DFT results

Formula; Symmetry; Method; Remark; ω_max(Γ) [cm-1]; experimental value
Pb2ScTaO6; P4/mmm; MACE-MPA-0 (machine-learned potential); without LO-TO splitting; 734; Pb2ScTaO6 (Fm-3m): highest zone-centre phonon = 823 cm⁻¹ (single crystal, Raman scattering)